Simulation summary

* Zr2PtCo3Si2Ge2 (Pmm2), superlattice, 1/1 stacking: DFT (PBEsol) volume per atom 14 A^3/atom
* TiNb2Cd (P42/mmc): HSE06 hybrid DFT volume per atom 18 A^3/atom
* TaNbCo4 (Pmma), superlattice, 2/2 stacking: SevenNet-0 (machine-learned potential) volume per atom 13 A^3/atom
* rock salt zirconium carbide (Fm-3m): PET-MAD-S 1.6 (machine-learned potential) volume per atom 13 A^3/atom [observed: volume 12.98 Å³/atom (298 K, diffraction)]
* Ni2Pd2Si (Cmm2), 2 + 2 superlattice: PET-OMat-S (machine-learned potential) volume per atom 14 A^3/atom
* Ba2ZrNbO6 (Pmma), superlattice, 2/2 stacking: optB88-vdW volume per atom 15 A^3/atom
* CsAg2IBrCl (Pmmn), superlattice, 2/2 stacking: DFT (PBEsol) volume per atom 34 A^3/atom
* Zr8TeSe2S (Cm), superlattice, 1/1 stacking: DFT (PBEsol) volume per atom 21 A^3/atom
* antiperovskite Sr3SnO (Pm-3m): N12 volume per atom 27 A^3/atom
* Nb2Pd3Pt3 (Pmmm), superlattice, 1/1 stacking: MACE-MPA-0 (machine-learned potential) volume per atom 16 A^3/atom
* Ta4CoNi (Cmme), superlattice, 1/1 stacking: DFT (PBEsol) volume per atom 15 A^3/atom
* TiCo2P2 (P-3m1): DFT (PBEsol) volume per atom 13 A^3/atom
* Zn2SSe (I-42d): DFT (PBEsol) volume per atom 21 A^3/atom
* Mg2Zn2S2SeTe (Pmm2), 1 + 1 superlattice: AM05 volume per atom 25 A^3/atom
* BSi2As (I-42d): HSE06 hybrid DFT volume per atom 16 A^3/atom
* MgCdSc4O2 (R-3m), 1 + 1 superlattice: r2SCAN meta-GGA volume per atom 17 A^3/atom
* TaNbCo (P4/mbm), superlattice, 1/1 stacking: r2SCAN meta-GGA volume per atom 15 A^3/atom
* Hf4RuRh3 (Amm2): r²SCAN+D3(BJ) volume per atom 17 A^3/atom
* HgCdSe2 (I-42d): rSCAN volume per atom 29 A^3/atom
* HfRuSi (P-6m2): r2SCAN meta-GGA volume per atom 16 A^3/atom
* InCu (P63/mmc): PET-OMAD-S (machine-learned potential) volume per atom 18 A^3/atom
* CoPtNi (P-6m2): MACE-MPA-0 (machine-learned potential) volume per atom 13 A^3/atom
* In2SeS (P2/m), 1 + 1 superlattice: DFT (PBEsol) (remark: doubtful: it relaxed to a cell whose proportions differ from the given one's by over 8%) volume per atom 24 A^3/atom
* CsRbH2Te2 (P21/m), superlattice, 2/2 stacking: TM volume per atom 35 A^3/atom
* SnGeO4 (I-4m2): LAK volume per atom 12 A^3/atom
* Nb3Ti2Mo2 (R-3m): HSE06 hybrid DFT volume per atom 17 A^3/atom
* KNN (KNaNb2O6) (P4mm), superlattice, 1/1 stacking: MACE-MPA-0 (machine-learned potential) volume per atom 13 A^3/atom
* Hf4ZnSn (P4/nmm), superlattice, 2/2 stacking: HSEsol volume per atom 21 A^3/atom
* Ag2ScAlO4 (P2/m), superlattice, 3/3 stacking: DFT (PBEsol) volume per atom 12 A^3/atom
* Eu4As2O (I4/mmm): HSE06 hybrid DFT volume per atom 27 A^3/atom [observed: volume 26.57 Å³/atom (diffraction)]
* KNaCu2Te2 (P-3m1): HSE06 hybrid DFT volume per atom 27 A^3/atom
* TaMoRu2Si2 (Pmm2), 1 + 1 superlattice: PET-OMat-S (machine-learned potential) volume per atom 15 A^3/atom